Compound  Space group  System  lab value  Method  Remark  Calculated lowest direct bandgap [eV]
GeSnO2  P4mm  -  -  HSE06 hybrid DFT  -  2.656
fluorite-type strontium fluoride  -  +2.4% biaxial (110) strain at constant perpendicular cell length  -  GW (G₀W₀@PBE)  -  10.09
Cs2CdSnCl6  P4/mmm  on the lattice of Cs2PbSnCl6  -  HSE06@PBE  -  2.397
rhombohedral germanium telluride  -  biaxial ε_∥ = -2%, (0001) plane  -  GW (G₀W₀@PBE)  doubtful: the gap is so narrow that the bands may be crossed or inverted  0.401
GeSi₂N₄  No. 11  biaxial ε_∥ = +0.5%, (010) plane  -  HSE06@PBE  -  5.260
SrCaGa₂H₂F₈  No. 139  -  -  PBE0@PBE  -  7.182
titanium orthosilicate  No. 3  under uniaxial strain of -2.4% in the [010] direction  -  HSE06 hybrid DFT  -  5.364
Li₂GaAlGe₂  No. 160  -  -  HSE06 hybrid DFT  -  0.614
Cd₄SSe₃  No. 8  -  -  PBE0@PBE  -  2.222
Ga₅P₃As₂  No. 160  -  GaP0.6As0.4 (alloy, F-43m): smallest direct gap 2.16 eV (polycrystal, 1e+17 carriers per cm³, 300 K, electroreflectance)  GGA-PBE  -  0.793
Cd₂Sn₃O₈  No. 12  -  -  HSE06@PBE  -  2.756
SnGeS₂  No. 31  external pressure of 2 GPa  -  PBEsol0  -  2.269
ScMg₂Se₃F  No. 187  -  -  GGA-PBEsol  -  1.500
KLaTi₂O₆  No. 123  -  -  GW (G₀W₀@PBE)  -  3.613
K₂AgTlF₆  No. 225  -  -  PBE+D3(BJ)  -  0.318
Cd₃ZnSe₄  No. 4  under uniaxial strain of +1% in the [001] direction  -  GGA-PBE  -  0.815
TiPBr  No. 187  -  -  r²SCAN+rVV10  doubtful: the gap is so narrow that the bands may be crossed or inverted  0.242
In₄Ga₂Se₅S  -  sheet, +1.5% equibiaxial in-plane strain  -  PBE+D3  -  1.626
Na2ZnSe2  P21/c  -  Na2ZnSe2 (Ibam): band gap 2.9 eV (powder, diffuse reflectance)  GGA-PBE  -  1.700
Hf₂TiS₃Se₃  -  sheet, +3% equibiaxial in-plane strain  -  GGA-PBE  -  0.826
InGaO₃  No. 155  -  InGaO3 (β-Ga2O3 type, C2/m): band gap 3.3 eV (approximate)  GGA-PBE  -  1.809
NaHSO4  P21/c  -  -  PBE0@PBE  -  8.565
MgZnTi₂O₆  No. 146  +1% biaxial (0001) strain at constant perpendicular cell length  -  GGA-PBE  -  3.271
BiSbSe2Te  R3m  +2% uniaxial strain along [1-100], other dimensions held  unstrained BiSbSe2Te (alloy, R-3m): band gap 0.26 eV (5 K, onset of infrared transmittance)  HSE06@PBE  doubtful: the gap is so narrow that the bands may be crossed or inverted  0.045
YTaO4  P-4m2  at 4 GPa  YTaO4 (C2/c) at ambient pressure: optical gap 5.0 eV (single crystal, absorption edge from Tauc plots of polarized transmittance)  GW (G₀W₀@PBE)  -  4.255
NaCsGeCl6  F-43m  -  -  HSE06@PBE  -  2.798
WSeO6  P4mm  -  -  r2SCAN meta-GGA  -  1.095
sodium chloride  -  -  band gap 8.9 eV  GW (G₀W₀@PBE)  -  8.144
BaPbHf₂O₆  No. 123  external pressure of 5 GPa  -  GLLB-SC  -  6.208
Ba₃HfTi₂O₉  No. 99  biaxial ε_∥ = -3.6%, (001) plane  -  GGA-PBE  -  2.376
ScNbO4  P-4m2  -  ScNbO4 (P2/c): optical gap 4.8 eV (from a fit with excitons, not a Tauc plot, at room temperature, by diffuse reflectance, on a powder)  HSE06 hybrid DFT  -  3.366
ScGaN₂  No. 160  -  -  HSEsol  -  3.176